Computed values

Q: What does DFT-PBEsol give for Pb₄GeSe₃Te₂ in #160 (on the lattice of Pb4SnSe3Te2) (remark: without LO-TO splitting)?
A: The highest phonon wavenumber at q = 0 (without LO–TO splitting) is 144 1/cm.

Q: What does hybrid DFT (HSE06) give for strontium telluride in #194 (+2.4% uniaxial strain along [11-20], other dimensions held)?
A: The computed direct band gap is 2.954 eV.
When unstrained SrTe (Fm-3m) is measured, the smallest direct gap is 3.6 eV (optical spectroscopy).

Task: estimate the DFT-PBEsol result for MnP-type NiSi in Pnma (+1% uniaxial strain along [100]).
Answer: softest optical mode frequency at q = 0 (negative if unstable) 159.4 1/cm

Q: What does DFT (LDA) give for AgHS in Aem2 (-0.75% biaxial strain in the (100) plane) (remark: doubtful: it relaxed to a cell whose proportions differ from the given one's by over 8%; without LO-TO splitting)?
A: The highest phonon wavenumber at q = 0 (without LO–TO splitting) is 2106 1/cm.

Q: What does DFT-PBEsol give for SrMgTl₂ in #225?
A: The polycrystalline P-wave velocity is 2.687 km/s, the transverse wave speed cT in a polycrystalline solid is 1.388 km/s and the Debye temperature (elastic) is 153.4 K.

Task: estimate the DFT-PBEsol result for ZrTa₂Nb₂ in #12 (remark: without LO-TO splitting).
Answer: highest phonon wavenumber at q = 0 (without LO–TO splitting) 153 1/cm

Task: estimate the vdW-DF-cx result for Zr3GeO8 in Pmmm.
Answer: computed band gap Eg 1.17 eV

Q: What does MEAM (force field) give for PtNi4 in I4/m (-1.5% uniaxial strain along [110])?
A: The E_strained − E_unstrained is 1.648 meV atom⁻¹ and the uniaxial normal stress (compression negative) is -2.988 GPa.

Task: estimate the DFT (r2SCAN) result for Mg₄BeSe₂Te₃ in #44.
Answer: conduction-band effective mass 0.24 m_0

Task: estimate the DFT (r2SCAN) result for GeIn₄STe₆ in #164.
Answer: density of states within about 0.4 eV of the Fermi energy 0.247 states/eV per atom

Q: What does r2SCAN+rVV10 give for nickel sulfarsenide in #31?
A: The ΔEf is -0.44 eV atom⁻¹.

Q: What does r2SCAN+D3(BJ) give for NbWSSe₃ in #156 (at 4 GPa) (remark: without LO-TO splitting)?
A: The highest phonon wavenumber at q = 0 (without LO–TO splitting) is 415 1/cm.